Calculated properties

We ran HSE06+D3(BJ) on GePdSe4 (P2/m, No. 10) and found that its V/N is 21.0 Å^3/atom.
We ran PBEsol on Au3KNa2P2 (R-3m, No. 166) and found that its elastic stiffness constant C33 is 70.51 GPa, its elastic stiffness constant C44 is 16.44 GPa, its ν (Hill average) is 0.327, its isotropic aggregate VP is 2.839 km/s, its S-wave velocity of the polycrystalline material is 1.440 km/s and its Debye temperature from elastic constants is 169.6 K.
We ran HSE06 on MoRh2W (Cmmm, No. 65) and found that its average DOS within approximately ±0.2 eV of the Fermi level is 0.434 states/eV per atom.
We ran HSE06 on Ag2GeHgS2Te2 (C2, No. 5) (-1.5% uniaxial strain along [010]) and found that its theoretical lowest direct bandgap is 0.752 eV.
Measurements on Cu2O (Pn-3m) find a volume of 12.97 Å³/atom (diffraction). When Cu2O (P43212) is calculated with r²SCAN (remark: doubtful), the V/N is 12.8 Å^3/atom.
When AuCaCuLa (Amm2, No. 38) (on the lattice of CaLaPdCu) is calculated with r²SCAN, the average DOS within approximately ±0.2 eV of the Fermi level is 0.700 states/eV per atom and the ⟨vF⟩ is 3.732 10⁵ m/s.
When Al2MoTi3 (P-3m1, No. 164) is calculated with HSE06, the bulk modulus B is 153 GPa.
When HfO6Sc2Sr (P-3m1, No. 164) is calculated with PET-OMAD-S (machine-learned potential), the VRH shear modulus G is 52.84 GPa, the Hill-averaged Young's modulus is 141.6 GPa, the elastic stiffness constant C11 is 209.7 GPa, the elastic stiffness constant C12 is 103.2 GPa, the elastic stiffness constant C13 is 115.0 GPa and the elastic stiffness constant C33 is 253.8 GPa.